When C4S6 (#14) is calculated with r²SCAN+rVV10, the magnetic moment is 0.00 μB/atom. We ran hybrid DFT (HSE06) on H2O8SrTe2 (#14) and found that its theoretical band gap is 4.18 eV. When orthorhombic silicon disulfide (#72) is calculated with r²SCAN+rVV10, the bulk modulus is 17 GPa. When interstitial hydrogen in iron palladium (#123) is calculated with DFT (r2SCAN), the binding energy of one added H atom is 0.19 eV, the volume that one added H atom takes up is 2.1 Å³, the change of the cell's net moment with one H atom added is -0.34 μB and the net moment lost on adding one H atom is 0.34 μB. When Ag2S4Sr3 (#166) is calculated with derived from HSE06, and from the study of doping limits (r²SCAN+rVV10, against HSE06's band edges), the span between the two doping limits is 1.33 eV. We ran DFT (r2SCAN) on Ru2PtGa4 (Amm2) (remark: the magnetic order is undecided) and found that its largest atomic moment is 0.47 μB, its magnetisation is 0.03 T, its size of the spin polarisation at Fermi level is 36 % and its lead of parallel spins over the best other order is 1 meV per magnetic atom. We ran r²SCAN+D4 on monoclinic arsenic triselenide and found that its formation energy is -0.14 eV/atom. In the lab, it shows a formation enthalpy of -86.11 kJ/mol (powder, 298.15 K, fluorine combustion calorimetry). When Ti11Mo5N15 (P4mm) is calculated with DFT (r2SCAN), the bulk modulus is 306 GPa. We ran r²SCAN+rVV10 on Rh2ScTe2Y (#122) and found that its magnetic moment is 0.00 μB/atom. We ran r²SCAN+rVV10 on Ta4Nb3Te14 (P3) and found that its barrier to sliding is 2.37 meV/Å² and its barrier to sliding, at the harder gap if there are two is 2.37 meV/Å². When In4Y5 (#62) is calculated with DFT (r2SCAN), the volume is 28.7 Å³/atom. We ran DFT (r2SCAN) on AsNiSc2 (#59) and found that its formation energy is -0.96 eV/atom. We ran HSE06+D3 on calcium indium sulfide (#166) and found that its volume is 24.7 Å³/atom. In experiments on CaIn2S4 (Fd-3m), the volume is 22.33 Å³/atom (diffraction). We ran DFT (r2SCAN) on the (0001) surface of AsS2Ti (#164) and found that its surface energy is 0.04 J/m2. We ran DFT (r2SCAN) on the (011) surface of La2NiPtO6 (P21/c) (remark: may be polar) and found that its surface energy is 1.72 J/m2. We ran DFT (r2SCAN) on CdP4Te2Zr5 (#164) and found that its volume is 21.8 Å³/atom. When the (001) surface of MoSiTb (#59) is calculated with DFT (PBEsol), the work function is 2.74 eV. We ran G0W0 with the Bethe-Salpeter equation (from r²SCAN) on Hf7O16Pd (#9) and found that its theoretical optical gap by G0W0 and the Bethe-Salpeter equation is 2.11 eV and its theoretical binding energy of the exciton that the optical gap counts is 1.10 eV. We ran DFT (r2SCAN) on the (100) surface of cubic Laves phase Co2Y and found that its work function is 3.09 eV. When B2BiGaO6 (#5) is calculated with r²SCAN+rVV10, the volume is 12.1 Å³/atom. We ran DFT (r2SCAN) on Ca6Mg19Sc4 (#216) and found that its shear modulus is 17 GPa and its Young's modulus is 44 GPa. When Ag24PoS7Br8 (P-1) is calculated with r²SCANh, the theoretical least direct gap is 1.05 eV, the density is 6.53 g/cm³ and the energy above competing phases is 40 meV/atom. We ran DFT (r2SCAN) on gadolinium hafnate (#25) and found that its theoretical band gap is 4.19 eV. When CsTe3Y2 (#194) is calculated with r²SCAN+rVV10, the volume is 35.1 Å³/atom.